Simulation summary

We ran DFT-r2SCAN on NaBa2SrTi2Ta2O12 (space group R-3m) and found that its magnetization M is 0.00 μ_B/atom.
When AgTe₇ (space group C2, monoclinic) (temperature: 600, bands: hse06, carriers: electrons, doping: 19) is calculated with phonons at Γ and the response to a field (r²SCAN+rVV10), the relative permittivity εr (static, AMSET input) is 37.3 and the polar phonon effective energy ħω_eff is 11 meV.
When YSb₃Se₆ (space group P2₁/c, monoclinic) is calculated with DFT-r2SCAN, the G-modulus is 7 GPa and the E is 18 GPa.
When delafossite LaCuO2 (space group R-3m) is calculated with PBEsol, with HSE06's band energies, the relative contribution of acoustic phonons to the resistivity for conduction electrons, to the nearest 5 per cent is 10 %, the momentum relaxation time τm of electrons is 11 fs, the best-axis electron mobility from a full-matrix-element calculation is 30 cm²/(V s), the abs(S) at ne = 10¹⁸ cm⁻³ (same model) is 520 μV/K, the HSE06 electron DOS effective mass is 1.74 m0 and the μn in the basal plane of a hexagonal, trigonal or tetragonal structure is 30 cm²/(V s).
We ran DFT-r2SCAN on the (101) surface of PdS (space group P42/mmc) and found that its γ_surf is 0.74 J m⁻².
When Tl3GeTe3 (space group R-3) (temperature: 600, bands: hse06, carriers: holes, doping: 19) is calculated with strained cells' stresses (r²SCAN+rVV10), the longitudinal elastic modulus (AMSET input) is 29 GPa.
When Zr₇HfO₁₂S₄ (space group P2₁, monoclinic) is calculated with DFT-r2SCAN, the ρ_calc is 6.25 g/cm³, the formation energy ΔEcp relative to the most competing phases is 36 meV per atom and the E_coh is 7.08 eV/atom.
We ran HSE06 (with r²SCAN's spin-orbit coupling added) on Lu₂TeS₂ (space group Immm, orthorhombic) (gap: HSE06, wavelength: 589, thickness: 500) and found that its computed energy gap including spin-orbit interaction is 2.30 eV and its computed offset of the smallest direct gap above the band gap in the presence of spin-orbit interaction is 0.46 eV.
When Mg₂AsI₆Br (space group C2/m, monoclinic) is calculated with DFT-HSE06, the E_f is -0.85 eV/atom.
We ran DFT-r2SCAN on CuPO3 (space group P212121) and found that its magnetization M is 0.00 μ_B/atom.
We ran r²SCAN+U on Ni₂K₂O₃ (space group I2₁3, cubic) and found that its magnetization M is 0.00 μ_B/atom.
When Li4Nd3Ge4 (space group Immm) is calculated with r²SCAN, at 300 K with vibrations, the V(300 K) from r2SCAN with phonon contributions is 20.59 Å3/atom. Experiment gives Li4Nd3Ge4 (Immm) a volume of 19.98 Å³/atom (200 K, diffraction).
When Cs₂GeSbS₄I (space group P2₁, monoclinic) is calculated with r²SCAN+rVV10, the magnetization M is 0.00 μ_B/atom.
We ran DFT-r2SCAN on GaNb₂Ti (space group Ama2, orthorhombic) (remark: the magnetic order is undecided) and found that its magnetization M is 0.15 μ_B/atom.
We ran DFT-r2SCAN on Zn3Si2O7 (space group C2221) and found that its computed direct band gap is 3.89 eV.
When ZnCu₂GeTeS₃ (space group Cm, monoclinic) is calculated with DFT-r2SCAN, the magnetization M is 0.00 μ_B/atom.